AgSe (C2/c) was studied in r2SCAN meta-GGA, where its volume equals 22.5 Å³ per atom.
LaZn7Al5 (Imm2) was studied in r2SCAN meta-GGA, where its volume equals 16.8 Å³ per atom.
Nb2MnRu (P4/mmm) was studied in r2SCAN meta-GGA, where its volume equals 15.0 Å³ per atom.
Within r²SCAN+rVV10, LaYSb (P4/nmm) is found to have a volume of 31.1 Å³ per atom.
VFe4Ir15 (P4/mmm) was studied in r2SCAN meta-GGA, where its volume equals 13.8 Å³ per atom.
PmRhTeO6 (P-31c) was studied in r2SCAN meta-GGA, where its volume equals 13.2 Å³ per atom.
Within r2SCAN meta-GGA, Y4ScS7 (Cm) is found to have a volume of 22.1 Å³ per atom.
Within r2SCAN meta-GGA, Ca3CrN4 (Pmn21) is found to have a volume of 15.5 Å³ per atom.
Within r²SCAN+rVV10, C11H11CdN3O8 (P-1) is found to have a volume of 9.7 Å³ per atom.
Within r2SCAN meta-GGA, Mn2RuIr (P4/mmm) is found to have a volume of 13.4 Å³ per atom.
Within r²SCAN+rVV10, NaInGaI3 (P21/m) is found to have a volume of 35.8 Å³ per atom.
Rb2ThI5Br (I4mm) was studied in r²SCAN+rVV10, where its volume equals 44.9 Å³ per atom.
CeTaN2S (P4mm) was studied in r2SCAN meta-GGA, where its volume equals 17.7 Å³ per atom.
RbMgNpTe3 (Cmcm) was studied in r²SCAN+rVV10, where its volume equals 36.7 Å³ per atom.
Rb4CdSi2O7 (P-1) was studied in r2SCAN meta-GGA, where its volume equals 19.1 Å³ per atom.
BaNiNp2S4 (Cmcm) was studied in r2SCAN meta-GGA, where its volume equals 23.3 Å³ per atom.
Within r²SCAN+U, Ra2MnNbO6 (I4/mmm) is found to have a volume of 14.1 Å³ per atom.
Within r2SCAN meta-GGA, La2Pt2Au3 (C2/m) is found to have a volume of 22.1 Å³ per atom.
Nb2CrMn (Fm-3m) was studied in r2SCAN meta-GGA, where its volume equals 14.5 Å³ per atom.
Within r²SCAN+rVV10, MgIn6Br8 (R-3) is found to have a volume of 32.9 Å³ per atom.
Hf3ZrBi4 (Pmmn) was studied in r²SCAN+rVV10, where its volume equals 25.7 Å³ per atom.
Zr2Zn3Al (Pmm2) was studied in r2SCAN meta-GGA, where its volume equals 17.2 Å³ per atom.
Within r2SCAN meta-GGA, MgPd2PtO6 (Cmmm) is found to have a volume of 11.1 Å³ per atom.
Within r2SCAN meta-GGA, Sc2Mo (C2/m) is found to have a volume of 21.1 Å³ per atom.
Ir2ZnAl (P4/mmm) was studied in r2SCAN meta-GGA, where its volume equals 13.4 Å³ per atom.
NaSrFe4As4 (Cmmm) was studied in r2SCAN meta-GGA, where its volume equals 19.6 Å³ per atom.
NpCo2GeC (Cmcm) was studied in r2SCAN meta-GGA, where its volume equals 13.8 Å³ per atom.
La12Co5Al (C2/m) was studied in r2SCAN meta-GGA, where its volume equals 27.8 Å³ per atom.
Sc6GaSi2 (Immm) was studied in r2SCAN meta-GGA, where its volume equals 20.5 Å³ per atom.
As measured, CaTiF6 (R-3m) has a volume of 16.99 Å³/atom (diffraction). CaTiF6 (C2/m) was studied in r2SCAN meta-GGA, where its volume equals 17.0 Å³ per atom.
La2CuGe (P21/m) was studied in r2SCAN meta-GGA, where its volume equals 26.4 Å³ per atom.
Within r2SCAN meta-GGA, Ba2Au3AlGe4 (P-4m2) is found to have a volume of 22.6 Å³ per atom.